β-magnesium molybdate (C2/m, monoclinic) | PBEsol0 | theoretical minimum direct band gap: 6.127 eV; vs measured: optical gap 4.97 eV (the energy at which the edge's Urbach tails converge, from 100 to 500 K, by optical absorption, on a single crystal)
Rb2TeCl4Br2 (I4/mmm, tetragonal), at the lattice parameters of Cs2TeCl4Br2 | r2SCAN | theoretical minimum direct band gap: 2.808 eV
Sn3S2Se4 (P3m1) | PBE0 | theoretical minimum direct band gap: 2.330 eV
KO3Br (P21/m, monoclinic), at the lattice parameters of KO3Cl | HSE06@PBE | theoretical minimum direct band gap: 5.748 eV
rock-salt cadmium sulfide (Fm-3m, cubic), 2.5 GPa | r²SCANh | theoretical minimum direct band gap: 3.168 eV; vs measured: CdS (hexagonal, P63mc) at ambient pressure: band gap 2.42 eV
Cu4AlGa2BS8 (C2, monoclinic) | PBE0 | theoretical minimum direct band gap: 3.448 eV
p-chloranil (C6Cl4O2), +1.5% biaxial strain parallel to (001) | LDA | theoretical minimum direct band gap: 1.513 eV
C28H14Cl2N4 (P-1, triclinic), +0.75% biaxial strain parallel to (001) | CAM-B3LYP (remark: doubtful: the k-mesh, or the interpolation on it, may be too coarse) | theoretical minimum direct band gap: 1.739 eV
ordered Mg0.75Hg0.25S (P-43m, cubic) | SCAN | theoretical minimum direct band gap: 2.388 eV
ScSF (P4/nmm, tetragonal) | r2SCAN | theoretical minimum direct band gap: 1.104 eV
Nb4Ir4Ga2BiSb (I-4), +6.75% shear strain between [110] and [001] | LDA | theoretical minimum direct band gap: 0.292 eV
C10H15N3S8 (P1) | LDA | theoretical minimum direct band gap: 1.494 eV